DFT results

Formula  Space group  System  lab value  Theory  Remark  Result
Ti₆IrBi  Pm3̄  -  -  vdW-DF-cx  -  density of states within about 0.2 eV of the Fermi level 1.136 states/eV per atom
LuNi2 Laves phase  Fd-3m  -  -  r2SCAN meta-GGA  -  density of states within about 0.2 eV of the Fermi level 0.596 states/eV per atom
Ta₃Mo₅  P4/mmm  -  -  SG4  -  density of states within about 0.2 eV of the Fermi level 0.488 states/eV per atom
TiCo₄Al₃  I4/mmm  -  -  MGGAC  -  density of states within about 0.2 eV of the Fermi level 0.491 states/eV per atom; spin polarisation near the Fermi level 60.39 %; largest spin moment on one atom 0.599 μB
SrRuO₃ (SRO)  I4/mcm  under an applied pressure of 1.5 GPa  SrRuO3 (Pnma): ordered moment 1.4 μB (for Ru, at a low temperature, by neutron diffraction, on a powder)  DFT-LDA  -  density of states within about 0.2 eV of the Fermi level 0.731 states/eV per atom; spin polarisation near the Fermi level -10.73 %; largest spin moment on one atom 0.851 μB
L12 Pt3Sn  Pm-3m  -  -  SCAN  -  density of states within about 0.2 eV of the Fermi level 0.294 states/eV per atom; mean Fermi velocity 3.370 10⁵ m/s
Mg3Au2Zn  Cmmm  -3% uniaxial strain along [010]  -  PBEsol+D3  doubtful: the k-mesh, or the interpolation on it, may be too coarse  density of states within about 0.2 eV of the Fermi level 0.266 states/eV per atom
AgFeS₂ (silver iron sulfide)  P6₃/mmc  -  -  PBEsol+SOC  -  density of states within about 0.2 eV of the Fermi level 0.926 states/eV per atom; largest spin moment on one atom 0.899 μB; largest orbital moment on one atom, in size 0.146 μB
Ti₂Se₃  R3̄m  +2% [112̄0] uniaxial strain, lateral dimensions fixed  -  optB88-vdW  -  density of states within about 0.2 eV of the Fermi level 1.036 states/eV per atom; energy relative to the unstrained cell 2.411 meV/atom; uniaxial stress, positive in tension 2.062 GPa
Ta₂CrRu  Fm3̄m  -  -  TM  -  density of states within about 0.2 eV of the Fermi level 0.274 states/eV per atom; mean Fermi velocity 4.684 10⁵ m/s
Sc3NiCu2Al3  P-62m  -  -  MS-B86bl  -  density of states within about 0.2 eV of the Fermi level 0.539 states/eV per atom
ScZr₂Au₃Al₃  Amm2  -  -  MVS  -  density of states within about 0.2 eV of the Fermi level 0.364 states/eV per atom
RuVCoGa  F-43m  -  -  DFT (PBEsol)  -  density of states within about 0.2 eV of the Fermi level 0.900 states/eV per atom; mean Fermi velocity 1.818 10⁵ m/s; spin polarisation near the Fermi level 79.47 %; largest spin moment on one atom 0.668 μB
TaB  Fm-3m  -  -  MS1  -  density of states within about 0.2 eV of the Fermi level 0.176 states/eV per atom; mean Fermi velocity 6.483 10⁵ m/s
Ru₅CoAl₄  P4/mmm  -  -  BEEF-vdW  -  density of states within about 0.2 eV of the Fermi level 0.983 states/eV per atom; spin polarisation near the Fermi level 0.98 %; largest spin moment on one atom 1.839 μB
NiTe₂ (nickel ditelluride)  R3̄m  -  -  optB88-vdW  -  density of states within about 0.2 eV of the Fermi level 0.672 states/eV per atom; mean Fermi velocity 4.137 10⁵ m/s